Simulation summary

crystal & symmetry & case & method & result & experiment \\
\hline
Ba3O9Sc4 & R-3, #148 & - & PBEsol & lowest zone-center optical phonon frequency (negative if imaginary) 52.52 cm⁻¹; average high-frequency dielectric constant 4.756; isotropically averaged refractive index n(λ → ∞) 2.181; birefringence Δn (ne − no) 0.062 & - \\
RbTlI2O6 & Pm & - & HSE06 & formation energy -0.67 eV per atom & - \\
Cd3STe3Zn & Amm2, #38 & - & r²SCAN & formation energy -0.56 eV per atom & - \\
Ga2SbSe4 & I4/m & - & HSE06 & average volume per atom 27.0 Å^3/atom & - \\
Ca2Rh & Fm-3m & - & PBEsol & average volume per atom 26.4 Å^3/atom & - \\
AuBaTe3Y & Cmcm, #63 & - & HSEsol & calculated Eg (direct) 1.427 eV & - \\
AlMn4Nb & F-43m, #216 & - & r²SCAN & lowest zone-center optical phonon frequency (negative if imaginary) -97.67 cm⁻¹ & - \\
CdSSeTe4Zn5 & Cm, #8 & - & TASK & calculated electronic band gap 2.16 eV & - \\
2H-MoTe2 & - & ε_biax = -3% in the (0001) plane, all other strains zero & LDA & calculated Eg (direct) 1.083 eV & unstrained MoTe2 (P63/mmc): smallest direct gap 1.03 eV (room-temperature photoluminescence) \\
ZrNi2Al & P63/mmc & - & MACE-MPA-0 (machine-learned potential) & formation energy -0.64 eV per atom & - \\
RuV5 & Cmmm, #65 & ε_biax = +1.5% in the (100) plane, all other strains zero & r²SCAN & lowest zone-center optical phonon frequency (negative if imaginary) 201.8 cm⁻¹ & - \\
MoS2Se2W & P-6m2, #187 & - & HSE06+D3(BJ) & calculated Eg (direct) 1.720 eV; direction-averaged hole mass mh (harmonic mean) 0.631 m_0; Hill shear modulus 57.66 GPa; Hill-averaged Young's modulus 137.2 GPa; elastic constant C11 255.0 GPa; elastic constant C12 53.52 GPa & MoS2Se2W (alloy, P63/mmc): optical gap 1.74 eV (nanostructure, UV-Vis absorbance) \\
Pt4Rh3Ru & P4/mmm, #123 & cell parameters taken from RuRh3Al4 & HSE06 & electronic DOS in a window of about ±0.2 eV centered on the Fermi energy 0.697 states/eV per atom & - \\
SSiTe & R-3m, #166 & - & r²SCAN+D3(BJ) & average volume per atom 22.5 Å^3/atom & - \\
Cu4NiZr & F-43m, #216 & - & HSE06 & average volume per atom 13.2 Å^3/atom & - \\
Sc4GaN5 & I4/m & - & r²SCAN & calculated electronic band gap 0.95 eV & - \\